First-principles data

1. tetragonal HfO2: PET-OMAD-S (machine-learned potential) atomic volume 10.9 Å3/atom [experiment: HfO2 (P21/c): volume = 11.53 Å³/atom (diffraction)]
2. WO3 (space group P4/nmm): GGA-PBEsol cell length a 5.338 Å, c-axis lattice parameter 3.914 Å, theoretical density 6.905 g/cm^3 [experiment: a = 5.25, c = 3.915 Å (α (tetragonal), phase stable 720 to 900 C); WO3 (α): density = 7.29 g/cm³ (theoretical (fully dense) density)]
3. monoclinic tungsten molybdenum nitride W3Mo2N5 (space group Cm, no. 8): WC D(E) averaged from about 0.2 eV below to about 0.2 eV above EF 0.511 states/eV per atom
4. orthorhombic WRuIrCo intermetallic (space group Pmmm, no. 47), -1.5% uniaxial deformation along [100]: revPBE D(E) averaged from about 0.2 eV below to about 0.2 eV above EF 0.513 states/eV per atom, average Fermi velocity 4.735 10⁵ m/s
5. monoclinic manganese chromium oxide MnCr2O4 (space group C2/m, no. 12): GGA-PBEsol magnetic moment per atom 0.14 μ_B/atom [experiment: MnCr2O4 (phase not stated): saturation moment per atom = 0.171 μB (4.2 K, measured at 10 kOe)]
6. trigonal Mn2SSe (space group P3m1, no. 156): WC (remark: not the ground state) magnetic moment per atom 2.45 μ_B/atom
7. AlCV2 MAX phase: GGA-PBEsol atomic volume 11.7 Å3/atom
8. BaSr2MgGe2O8 (space group P-3m1): SevenNet-0+D3(BJ) (machine-learned potential) E_form -2.61 eV per atom